First-principles data

Sr6Bi2Te3 (space group C2/m, No. 12) was studied in HSE, where its computed minimum direct energy gap equals 1.11 eV and its computed E_g (with SOC) equals 0.51 eV. CaGd3LuSi3O13 (space group P63, No. 173) was studied in HSE, where its computed minimum direct energy gap equals 6.27 eV. CaMg4S5 (space group R3m, No. 160) was studied in HSE06+D3, where its computed minimum direct energy gap equals 4.32 eV and its mass density equals 2.78 g/cm3. Within HSE, Hg6Si2O7 (space group C2/m, No. 12) is found to have a computed minimum direct energy gap of 2.76 eV and a computed E_g (with SOC) of 2.38 eV. Within HSE, Pb2Te3 (space group C2/c, No. 15) is found to have a computed minimum direct energy gap of 0.83 eV and a computed E_g (with SOC) of 0.41 eV. Within HSE, ordered In0.5Al0.5N (space group Pna21, No. 33) is found to have a computed minimum direct energy gap of 2.78 eV and a computed E_g (with SOC) of 2.77 eV. Experimentally, In0.5Al0.5N (alloy, wurtzite, P63mc) has an optical gap of 2.56 eV (film, sputtered on sapphire, degenerate n-type 10^20-10^21 cm-3, Burstein-Moss shifted). Within HSE, Al(TeO3)(OH) (space group P21/m, No. 11) is found to have a computed minimum direct energy gap of 4.61 eV. PbCdBr4 (space group P212121, No. 19) was studied in HSE, where its computed minimum direct energy gap equals 3.80 eV. CsNi2Te3 (space group R-3m, No. 166) was studied in HSE, where its computed minimum direct energy gap equals 0.57 eV and its computed E_g (with SOC) equals 0.50 eV. Zn2Mo3O8 (space group P63mc) was studied in HSE, where its computed minimum direct energy gap equals 2.93 eV. Experiment gives it a smallest direct gap of 1.9 eV (single crystal, photoelectrochemical photocurrent spectrum). Sr2RuMoO8 (space group I-4) was studied in HSE, where its computed minimum direct energy gap equals 2.54 eV. Within HSE, NaNbO3 (space group R3c) is found to have a computed minimum direct energy gap of 4.29 eV. Measurements on NaNbO3 (Pbcm) find a smallest direct gap of 4.45 eV (295 K, spectroscopic ellipsometry). Within HSE, K2InNbO5 (space group Ima2, No. 46) is found to have a computed minimum direct energy gap of 4.53 eV. Within HSE, SnGe3Te4 (space group R3m) is found to have a computed minimum direct energy gap of 0.22 eV. ordered In0.25Al0.75N (space group Cm, No. 8) was studied in HSE, where its computed minimum direct energy gap equals 3.50 eV and its computed E_g (with SOC) equals 3.50 eV. Within HSE, AgTaS3 (space group Pnma, No. 62) is found to have a computed minimum direct energy gap of 1.36 eV.